Computed values

Li₂Ni₁₉Si₆O₃₂ (R3m) | DFT (r2SCAN) | shear modulus: 101 GPa | Young's modulus: 259 GPa
half-Heusler zirconium nickel tin (F4̄3m), temperature: 300 | hybrid DFT (HSE06) | lattice thermal conductivity along c at 300 K by the Boltzmann equation in HSE06: 18.15 W/(m K) [observed: thermal conductivity 9 W/(m K) (MgAgAs type, 298 K, approximate value)]
magnesium cobaltite (MgCo₂O₄) (Pnma) | r2SCAN, quasi-harmonic to first order | mean linear thermal expansion at 300 K by r2SCAN: 7.1 10⁻⁶/K | mean linear thermal expansion from 300 to 1000 K by r2SCAN: 9.0 10⁻⁶/K | mean Grüneisen parameter at 300 K by r2SCAN: 1.42 | thermal pressure coefficient at 300 K by r2SCAN: 4.82 MPa/K
K₅InSe₄ (P2₁/m) | r2SCAN+rVV10 | volume: 33 Å³ per atom
Cu(BF₄)F (P1̄) | r2SCAN+U+rVV10 | largest atomic moment: 0.80 μB | magnetisation: 0.00 T | lead of parallel spins over the best other order: -12 meV per magnetic atom
Be₂Al₈SiO₁₆ (R3m) | DFT (r2SCAN) | bulk modulus: 211 GPa
ordered Ge₀.₁₂₅Si₀.₈₇₅C (P4̄m2) | DFT (r2SCAN) | shear modulus: 197 GPa | Young's modulus: 457 GPa
K₂Cd₂Te₃ (C2/c) | hybrid DFT (HSE06) | computed least direct gap: 2.02 eV [observed: K2Cd2Te3 (P21/c): band gap 1.93 eV (optical)]
Cu2HgSnTe4 (I-42m) | DFT (r2SCAN) | density: 6.56 g/cm³ | energy above competing phases: 0 meV/atom | cohesive energy: 2.76 eV/atom | states at Fermi level: 0.03 per eV per atom [observed: density 6.76 g/cm³ (stannite, 300 K, X-ray)]
Ba₃CrO₅ (P4/ncc) | r2SCAN+U | volume: 17 Å³ per atom
ordered Sn₀.₁Ge₀.₅Si₀.₄ (P1) | hybrid DFT (HSE06) | computed least direct gap: 1.69 eV | density: 4.36 g/cm³ | energy above competing phases: 34 meV/atom
NaScTi₂O₆ (C2/c) | MPB, on r2SCAN with the gap of HSE06 | shortest wavelength at which a waveguide's dispersion is anomalous: 669 nm